First-principles data

According to DFT (PBEsol), the (100) face of Pt2Mo-type Ni2V in Immm (5.0 Å thick layer) has a work function Φ of 4.50 eV.
At the revPBE level, the (11-20) face of trigonal ordered Hg0.5Zn0.5Se in P3m1 (8.3 Å thick layer) (remark: doubtful: it includes the strain energy of another functional's geometry) shows a surface formation energy of 0.07 J m⁻².
At the GFN1-xTB (tight binding) level, alpha-bismuth selenide shows a bulk modulus of 50 GPa. When Bi2Se3 (R-3m) is measured, the bulk modulus is 32.9 GPa (powder, equation-of-state fit).
According to DFT (PBEsol), the (010) surface of GeSi2N4 in P21/m (4.4 Å film) has an ionisation energy of 5.98 eV.
At the EAM (force field) level, FePd2Ni4 in C2/m shows a VRH shear modulus G of 45.72 GPa, an E_VRH of 124.6 GPa, a Poisson's ratio (Voigt–Reuss–Hill average) of 0.363, a polycrystalline P-wave velocity of 4.673 km/s, a S-wave velocity of the polycrystalline material of 2.167 km/s and a Debye temperature from elastic constants of 315.1 K.
According to r2SCAN meta-GGA, a gold-for-copper substitution (AuCu) in S-Al2CuMg (x_Au = 12.5%) has a DOS within ~0.4 eV of EF of 0.254 states/eV per atom.
At the RPBE level, the (110) surface of RbAu in Pm-3m (8.9 Å film) shows an ionisation energy of 3.60 eV.
At the DFT (PBE) level, monoclinic NiPd2PtGe4 in Pm shows a mean atomic volume of 16.2 Å3/atom.